Simulation summary

YAu2Tl (Fm-3m) | SCAN | electronic DOS in a window of about ±0.2 eV centered on the Fermi energy 0.414 states/eV per atom | ⟨v$_{F}$⟩ 9.090 10⁵ m/s
AlCu$_{3}$ (P4/mmm) | DFT (PBEsol) | V/N 12.0 Å3/atom
CdAs$_{2}$ (I4$_{1}$22), uniaxial strain ε = -1.5% along [110] | DFT (r2SCAN) | V/N 25.2 Å3/atom
Hg4CdSe2Te3 (Imm2), +1% biaxial strain in the (010) plane | SOGGA | E$_{strain}$ 1.311 meV atom⁻¹ | mean in-plane stress (negative in compression) 0.702 GPa
Li$_{3}$TaSe$_{2}$Te$_{2}$ (Cmm2) | DFT-LDA | theoretical smallest direct gap 2.297 eV
K$_{2}$ZnCdSTe$_{2}$ (Cm) | DFT (r2SCAN) (remark: without LO-TO splitting) | maximum zone-center phonon frequency (no LO-TO splitting) 342 1/cm
SrSnP (P21/m) | hybrid DFT (HSE06) (remark: doubtful) | electronic DOS in a window of about ±0.4 eV centered on the Fermi energy 0.289 states/eV per atom
Zn$_{3}$CoN (P4/mmm) | DFT (r2SCAN) | net magnetization 0.18 μB/atom
Cu$_{2}$InN (R$\bar{3}$m) | hybrid DFT (HSE06) | electronic DOS in a window of about ±0.2 eV centered on the Fermi energy 0.328 states/eV per atom | ⟨v$_{F}$⟩ 7.878 10⁵ m/s
hcp In | SevenNet-l3i5 (machine-learned potential) (remark: doubtful: it relaxed to a cell whose proportions differ from the given one's by over 8%) | V/N 27.8 Å3/atom; vs expt.: In (I4/mmm): volume = 26.02 Å³/atom (diffraction)
HfZrGe$_{2}$O$_{8}$ (Cm), keeping the HfTiGe$_{2}$O$_{8}$ lattice | MS2 | theoretical smallest direct gap 4.672 eV
Zr$_{2}$S$_{3}$Se (C2/m) | PET-MAD-S 1.6+D3(BJ) (machine-learned potential) | E$_{form}$ -1.81 eV per atom